δ-AuSn / DFT-PBEsol / volume: 22.5 Å³/atom; vs measured: volume = 22.35 Å³/atom (diffraction)
triclinic C5H5NTe3 (P-1) / HISS / mean electron mass: 1.33 m_e
Ag2HgGeO4 (Ama2) / DFT (r2SCAN) / density: 7.490 g/cm³ / mean distance to the nearest neighbour: 1.948 Å / lattice constant a: 7.123 Å / lattice constant b: 7.260 Å / lattice constant c: 9.483 Å
rhombohedral Pt-Mn compound Pt3Mn4 (R3), P = 15 GPa / DFT-PBEsol (remark: not the ground state; doubtful: the cells may be in different spin or electronic states, so their differences needn't come from the stated change) / lattice constant a: 6.779 Å / lattice constant c: 6.305 Å / density: 15.98 g/cm³ / mean distance to the nearest neighbour: 2.437 Å / shortest distance from Pt to its first shell of neighbours: 2.499 Å / longest distance from Pt to its first shell of neighbours: 2.720 Å
hexagonal CsScS2 (cesium scandium sulfide) (P6_3/mmc), P = 1.5 GPa / DFT-PBEsol / volume: 24.1 Å³/atom
orthorhombic Co-Ni-Ag-Al compound CoNi6AgAl8 (Cmmm) / DFT-PBEsol / density of states within about 0.4 eV of the Fermi level: 0.435 states/eV per atom / spin polarisation near the Fermi level: -2.14 % / largest spin moment on one atom: 0.344 μB
anatase (TiO2) / MS0 / onset of strong absorption (10 per μm): 3.505 eV / reflectance at 589 nm: 19.51 % / refractive index at 589 nm: 2.583 / extinction coefficient at 589 nm: 0.000 / refractive index at 193 nm: 1.944 / extinction coefficient at 193 nm: 1.051; vs measured: refractive index = 2.5612 (anatase, at 589.3 nm)
tetragonal MgGa2SiN4 (I-42m) / DFT (r2SCAN) / lattice constant a: 4.540 Å / lattice constant c: 8.514 Å / density: 4.690 g/cm³ / mean distance to the nearest neighbour: 1.842 Å
monoclinic C2HgN2Se2 (P2_1/c), -3% strain applied along the [010] axis / r2SCAN+D3(BJ) / mean electron mass: 1.02 m_e
C4H4GaI3N2 (P-1) / r2SCAN+D4 (remark: doubtful) / hole mass (harmonic mean over directions): 2.216 m_e
Cs2AuRhCl6 (Fm-3m) / hybrid DFT (HSE06) / calculated band gap: 1.14 eV
CrN (I4/mmm), -3% uniaxial strain along [100], other dimensions held / PBEsol+DMFT / largest lasting moment of a d shell in the paramagnet: 2.602 μB / largest instantaneous moment of a d shell: 2.870 μB
Y2Ru2O7 pyrochlore, (001)-plane biaxial strain: -3% / PBEsol+DMFT / largest lasting moment of a d shell in the paramagnet: 1.616 μB / largest instantaneous moment of a d shell: 2.048 μB / mass enhancement of the quasiparticles: 4.269
cubic La-Li compound LaLi5 (F-43m) / hybrid DFT (HSE06) / bulk modulus: 18 GPa
trigonal MoRuIrO6 (molybdenum ruthenium iridium oxide) (P3m1), (0001)-plane biaxial strain: -2.4% / DFT-PBEsol / net moment: 0.21 μB/atom
tetragonal La3Pt2O7 (lanthanum platinum oxide) (I4/mmm), lattice fixed to that of La3Ni2O7 / hybrid DFT (HSE06) / calculated band gap: 0.00 eV